* AlBi₂CaLi (P3m1): HSE06 calculated band gap 0.00 eV
* LiBe2GaSe4 (Pmn21): DD-RSH-CAM with spin-orbit coupling calculated band gap 3.81 eV
* AuBaDySe₃ (Cmcm): HSE06 (remark: 4f levels left out) calculated band gap 1.90 eV
* I₂Mg (Ibam): HSE06+D3 calculated band gap 4.55 eV
* Al₄O₁₂Si₃ (C2/m): HSE06 calculated band gap 6.58 eV
* LaNbO₄ (P2₁/c): r2SCAN calculated band gap 3.74 eV [expt.: LaNbO4 (monoclinic fergusonite, C2/c): band gap 4.35 eV (powder, UV-vis diffuse reflectance)]
* BiGaO₇SbY (Imma): r2SCAN calculated band gap 3.20 eV
* MoB2S4 (P-6m2): HSE06 calculated band gap 1.98 eV
* CsZnVO₄·H₂O (P1): DD-RSH-CAM with spin-orbit coupling calculated band gap 7.63 eV
* ZnAlBiTe (R3m): G0W0 with spin-orbit coupling calculated band gap 0.69 eV
* B₄Ba₃Be₄O₂₁Si₄ (Pmn2₁): HSE06 calculated band gap 8.08 eV
* C₂CsKPd (P3m1): HSE06 calculated band gap 2.48 eV
* ScSnS3 (R-3): HSE06 calculated band gap 1.19 eV
* C3F (R-3m): HSE06 calculated band gap 5.86 eV
* Al₂S₂Se₂V (P3̄m1): r2SCAN+rVV10 calculated band gap 0.78 eV
* MgNb2O6 (Pbcn): HSE06 calculated band gap 5.30 eV [expt.: optical gap 4.2 eV (single crystal, 15 K, optical absorption edge)]
* Cs₂GaLuO₄ (P1): r2SCANh calculated band gap 4.06 eV
* CsBaSb (Pnma): HSE06 calculated band gap 1.80 eV
* K4CaI6 (R-3c): HSE06 calculated band gap 4.82 eV
* Zn2P2O7 (P-1): HSE06 calculated band gap 6.00 eV
* CaSnTe₂ (P4/nmm): r2SCAN+rVV10 calculated band gap 0.72 eV
* InO₃Sb (Pnma): r2SCANh calculated band gap 2.93 eV
* HfNb₃O₆ (R3̄): HSE06 calculated band gap 2.03 eV
* CGaTi₃ (Pm3̄m): r2SCAN calculated band gap 0.00 eV
* C₄W₉ (R32): r2SCAN calculated band gap 0.00 eV
* Be₁₃MgTe₁₄ (P3): DD-r2SCANH with spin-orbit coupling calculated band gap 3.04 eV
* PaSnTc (P6̄2m): r2SCAN calculated band gap 0.00 eV
* CsP₂ScSe₆ (P312): r2SCAN+rVV10 calculated band gap 2.47 eV
* F₃HMn₂ (P3̄m1): r2SCAN+U calculated band gap 3.53 eV
* OSZr (R3̄m): HSE06 calculated band gap 3.29 eV
* P₂S₃Se₃Sn (R3): HSE06 calculated band gap 1.52 eV
* BaLa₂N₆ (I4/mmm): r2SCAN calculated band gap 0.00 eV